Calculations on Sc₄S₃ [#166] with r²SCAN+rVV10 (remark: without LO-TO splitting) yield a highest optical phonon frequency at Γ of 342 1/cm. Calculations on Y₂NBi [#129] (-1% biaxial strain parallel to (110)) with HSE12+SOC yield a volume per atom of 22.8 Å3/atom. With r²SCAN, we obtain for yttrium dialuminide [#191] a volume per atom of 21.1 Å3/atom. Calculations on CdHgZn₃S₅ [#160] with GGA-PBEsol yield a formation energy per atom of -0.63 eV atom⁻¹. Calculations on HfZrCoNi [#38] with r²SCAN+rVV10 yield a formation energy per atom of -0.36 eV atom⁻¹. With PET-OMAD-S (machine-learned potential), we obtain for GeSnSe₂ [#12] a volume per atom of 23.9 Å3/atom. Calculations on ScSbCo2O6 [R3] with HISS (remark: not the ground state) yield a calculated bandgap energy of 5.24 eV. With GGA-PBEsol, we obtain for Sr2BiBr2 [I4/mmm] a lowest ω_opt(Γ) (< 0 if imaginary) of 28.00 1/cm. Calculations on Zn5S4Se [Cm] with WC yield an electron effective mass of 0.15 m0. With HSE06+D3(BJ), we obtain for Zr₃SSe₅ [#156] a calculated bandgap energy of 0.66 eV. Calculations on AgZn₂GaSe₄ [#121] ([110] axis strained uniaxially by -1.2%) with HSE yield a calculated minimum direct band gap of 1.812 eV, a total energy per atom referenced to zero strain of 0.739 meV/atom and a uniaxial stress σ (positive in tension) of -0.818 GPa. With PET-OMAD-S (machine-learned potential), we obtain for TiPtGe [#186] a formation energy per atom of -0.81 eV atom⁻¹. Calculations on Sc2IrPd [P4/mmm] with GGA-PBEsol (remark: doubtful: differences from other cells or methods may come from unequal k-meshes, smearings or other settings; without LO-TO splitting) yield a highest optical phonon frequency at Γ of 298 1/cm. Calculations on NbTiMo₂ [#216] (cell parameters taken from NbWMo₂) with LDA yield a DOS near EF (about ±0.2 eV) of 1.021 states/eV per atom and a Fermi-surface average of vF of 5.446 10⁵ m/s. With r²SCAN, we obtain for Zn₄SSeTe₂ [#156] a calculated bandgap energy of 0.92 eV. With EAM (force field), we obtain for omega-phase niobium metal ([1-100] axis strained uniaxially by -1.5%) (remark: without LO-TO splitting) a highest optical phonon frequency at Γ of 129 1/cm. With GGA-PBEsol, we obtain for Rh₄GaAl₃ [#123] a lowest ω_opt(Γ) (< 0 if imaginary) of 130.1 1/cm. Calculations on Ta₂P₃ [#187] (cell parameters taken from Mo₂P₃) with r²SCAN yield a mean nearest-neighbour distance of 2.292 Å and a mean Ta-site bond distance (CN = 6) of 2.451 Å. With r²SCAN+D3(BJ), we obtain for SiSSe [#12] (remark: without LO-TO splitting) a highest optical phonon frequency at Γ of 577 1/cm. With PET-OMat-S (machine-learned potential), we obtain for Sr2Co3O5 [Immm] (remark: doubtful: the cell is unstable against strain in DFT) a bulk modulus of 108 GPa. Calculations on BaCaAgAu₂ [#119] with r²SCAN yield a formation energy per atom of -0.64 eV atom⁻¹. Calculations on Sc₄HfZrIn₂ [#139] with HSE yield a calculated bandgap energy of 0.00 eV. With rVV10, we obtain for V₃GaC₂ [#194] a DOS near EF (about ±0.4 eV) of 0.585 states/eV per atom. With GGA-PBEsol, we obtain for Na₂PdS₂ [#36] a bulk modulus of 42 GPa. With r²SCAN, we obtain for Au₃O₂ [#166] a DOS near EF (about ±0.4 eV) of 0.406 states/eV per atom. Calculations on Rb₂TaSI₅ [#107] with WC (remark: doubtful: it includes the strain energy of another functional's geometry) yield a formation energy per atom of -1.12 eV atom⁻¹. With GGA-PBEsol, we obtain for Pt₂CoAl₃ [#123] a volume per atom of 13.3 Å3/atom. Calculations on Au₂Ag₈InSb [#12] (under 5 GPa pressure) with HSE yield a calculated bandgap energy of 0.00 eV. Calculations on Hf₃VC₂N₂ [#99] with r²SCAN yield a volume per atom of 11.6 Å3/atom. Calculations on Mg2ZnO3 [Immm] with r²SCAN yield a volume per atom of 9.4 Å3/atom. With HSE06+D3(BJ), we obtain for monoclinic SiAs [C2/m] a calculated minimum direct band gap of 1.260 eV. Experiment gives it a band gap of 1.45 eV (powder, diffuse reflectance). With TM, we obtain for Pb₂SnSTeSe [#5] (remark: doubtful: the cell and its end members may not have kept one structure) a mixing energy relative to Pb₂SnSSe₂ and Pb₂SnSTe₂ in the Imm2 structure of 13.89 meV/atom.